Crystal; Symmetry; Case; observed; Functional; Remark; Resistivity from phonons at 300 K (in the basal plane) [μΩ cm]; Resistivity from phonons at 300 K (along c) [μΩ cm]; Electron-phonon coupling constant λ; Electrons' mean free path at 300 K [nm]
aluminum diboride; P6/mmm; -; -; DFT-PBEsol; -; 3.841; 3.339; 0.430; 28.77
Sc2BC2; I4/mmm; -; -; DFT-PBEsol; -; 25.97; 11.23; 0.290; 8.370
β-LiAl; Fd-3m; +1.5% uniaxial strain along [111]; "unstrained LiAl (Fd-3m): resistivity 21 μΩ cm (295 K); unstrained LiAl (NaTl type, Fd-3m): resistivity 10 μΩ cm (approximate value)"; DFT (r2SCAN); -; 40.43; 32.74; 0.227; 15.99
MoNTi; P3m1; on the lattice of TiMoC; -; DFT-PBEsol; doubtful; 18.64; 15.97; 0.398; 6.429